DFT results

germanium(II) telluride (space group Pca2_1)
functional: HSE06
calculated band gap: 0.6 eV
lab value: GeTe (R3m): optical gap = 0.5 eV

Bi4O32TlV5W4 (space group P1)
functional: HSE06
calculated band gap: 2.0 eV

Ca2Ge2S3Sr2 (space group R-3m)
functional: HSE06
calculated band gap: 0.9 eV

NiMoO4 (space group R-3)
functional: r2SCAN+U+rVV10
calculated band gap: 3.2 eV
lab value: NiMoO4 (monoclinic alpha-NiMoO4, C2/m): band gap = 2.35 eV (powder, UV-Vis absorption)

magnesium orthovanadate (space group Cmce)
functional: GW (G₀W₀@r2SCAN)
calculated band gap: 5.9 eV
lab value: optical gap = 3.85 eV (fundamental absorption boundary, optical absorption)

AgAuSe (space group C2/m)
functional: HSE06
calculated band gap: 1.2 eV

LaNa3O6 (space group P2_13)
functional: r2SCAN
calculated band gap: 3.6 eV

LuPa3N4 (space group P4/nmm)
functional: r2SCAN
calculated band gap: 0.0 eV

PbLa2S4 (space group I-42d)
functional: HSE06
calculated band gap: 2.8 eV

BiCd6Mg6P23Sn12 (space group P1)
functional: HSEsol
calculated band gap: 1.5 eV

Bi4STe5 (space group Cm)
functional: r2SCAN+rVV10
calculated band gap: 0.7 eV

Ni5PdTaTe2 (space group C2/m)
functional: r2SCAN
calculated band gap: 0.0 eV

1T-ZrS2 (space group P-3m1)
functional: DD-r2SCANH with spin-orbit coupling
calculated band gap: 1.9 eV
lab value: band gap = 1.68 eV (n-type)

talc (H2Mg3O12Si4) (space group P-1)
functional: HSE06
calculated band gap: 7.3 eV

BNOSr (space group P2_1/c)
functional: HSE06
calculated band gap: 4.8 eV

AlCaFO4Sr2 (space group Ima2)
functional: HSEsol
calculated band gap: 6.3 eV